We ran GGA-PBE on MnFePt (space group No. 42) and found that its volume is 13 Å³ per atom.

When Si$_2$GeO$_6$ (space group No. 5) ([100] axis strained uniaxially by -0.75%) is calculated with rigid-ion Morse (force field), the volume is 14 Å³ per atom.

When Zr$_3$Mo$_3$GaSn (space group No. 146) ([1$\bar{1}$00] axis strained uniaxially by +2.25%) is calculated with LDA, the volume is 18 Å³ per atom.

We ran rigid-ion Morse (force field) on neodymium ferrite (NdFeO$_3$) (space group No. 221) (pressurized to 15 GPa) (remark: not the ground state) and found that its volume is 11 Å³ per atom. Experimentally, NdFeO3 (Pnma) at ambient pressure has a volume of 11.82 Å³/atom (293 K, diffraction).

When ferroelectric orthorhombic zirconium oxide (-0.5% (001) biaxial strain) is calculated with rigid-ion Morse (force field), the volume is 11 Å³ per atom. Experimentally, unstrained ZrO2 (Pca21) has a volume of 11.28 Å³/atom (diffraction).

We ran PBE+D3(BJ) on CuScSbCl (space group R3m) and found that its volume is 22 Å³ per atom.

When In$_3$PAs$_2$ (space group No. 119) is calculated with PBE+D3(BJ), the volume is 27 Å³ per atom.

We ran PET-OMAD-S (machine-learned potential) on HfNb$_2$N$_3$ (space group No. 164) and found that its volume is 11 Å³ per atom.

We ran r2SCAN+rVV10 on NbZr$_3$O$_8$ (space group No. 166) (pressurized to 2.5 GPa) and found that its volume is 11 Å³ per atom.

We ran LDA on Sn9Si7 (space group Cm) (+3.6% biaxial strain in the (001) plane) and found that its volume is 28 Å³ per atom.

We ran AM05 on CGeSi14 (space group P-42m) and found that its volume is 19 Å³ per atom.

We ran r²SCAN on L10 PdPt and found that its volume is 15 Å³ per atom.

When Zn$_4$SSe$_2$Te (space group No. 25) is calculated with GGA-PBEsol, the volume is 23 Å³ per atom.

We ran PET-OMAD-S (machine-learned potential) on HfZr2TaN4 (space group P3m1) and found that its volume is 11 Å³ per atom.

When La2PbSnS6 (space group P21/c) (-1.2% uniaxial strain along [100]) is calculated with GGA-PBEsol, the volume is 24 Å³ per atom.

When titania (TiO$_2$) (space group No. 180) (-1.5% (11$\bar{2}$0) biaxial strain) is calculated with GFN1-xTB (tight binding), the volume is 17 Å³ per atom. Experiment gives unstrained TiO2 (P42/mnm) a volume of 10.40 Å³/atom (diffraction).

When Zr$_2$N$_2$ClBr (space group No. 25) is calculated with PBE+D3(BJ), the volume is 20 Å³ per atom.

We ran MACE-MPA-0 (machine-learned potential) on scandium(III) oxide (Sc$_2$O$_3$) (space group No. 167) (pressurized to 2 GPa) and found that its volume is 12 Å³ per atom. Experiment gives Sc2O3 (Ia-3) at ambient pressure a volume of 11.80 Å³/atom (diffraction).

We ran GFN1-xTB (tight binding) on zinc-blende carborundum (-2% (111) biaxial strain) and found that its volume is 11 Å³ per atom. When unstrained SiC (F-43m) is measured, the volume is 10.35 Å³/atom (diffraction).

We ran MACE-MPA-0+D3(BJ) (machine-learned potential) on CdHg$_2$ZnTe$_4$ (space group No. 25) ([001] axis strained uniaxially by -2.4%) and found that its volume is 33 Å³ per atom.

We ran SevenNet-l3i5 (machine-learned potential) on CoAu$_2$InSb (space group No. 156) and found that its volume is 21 Å³ per atom.

When In$_2$AlN$_3$ (space group No. 164) is calculated with vdW-DF-cx, the volume is 11 Å³ per atom.

We ran GGA-PBEsol on Sr2MgWO6 (space group Fm-3m) (+2.4% biaxial strain in the (001) plane) and found that its volume is 13 Å³ per atom.

When Nb2Mo2GeSi7 (space group P4mm) is calculated with LAK, the volume is 14 Å³ per atom.

When hafnium titanate (HfTiO$_4$) (space group No. 14) is calculated with LDA, the volume is 11 Å³ per atom.

We ran GGA-PBEsol on CdHg$_2$Zn$_3$O$_6$ (space group No. 8) (+1.5% (100) biaxial strain) and found that its volume is 14 Å³ per atom.

When aluminium sulphide (Al$_2$S$_3$) (space group No. 167) is calculated with LDA, the volume is 17 Å³ per atom.

When NaCd (space group No. 59) is calculated with WC, the volume is 24 Å³ per atom.

When hafnium(IV) iodide (HfI$_4$) (space group No. 13) is calculated with rev-vdW-DF2, the volume is 41 Å³ per atom. In the lab, HfI4 (C2/c) shows a volume of 40.23 Å³/atom (diffraction).

When TiVSi$_4$ (space group No. 22) is calculated with GGA-PBE, the volume is 13 Å³ per atom.

When cubic Laves phase yttrium dialuminide is calculated with r²SCAN, the volume is 20 Å³ per atom.

When α-lithium hexahydroaluminate ([0001] axis strained uniaxially by +1%) is calculated with PBE+D3(BJ), the volume is 8 Å³ per atom. When unstrained Li3AlH6 (R-3) is measured, the volume is 8.94 Å³/atom (diffraction).